Compound  Space group  Functional  Mean atomic volume [Å^3/atom]  expt.
trigonal TiZrHfO6  P3m1, no. 156  MACE-MPA-0 (machine-learned potential)  10.6  -
tetragonal Nb2CaBaO6  P4/mmm, no. 123  PBEsol  13.1  -
cubic Cd2As2O7  Fd-3m, no. 227  PBEsol  10.8  Cd2As2O7 (C2/m): volume = 13.55 Å³/atom (293 K, diffraction)
tetragonal Bi2O2S  I4/mmm, no. 139  PBE  18.5  -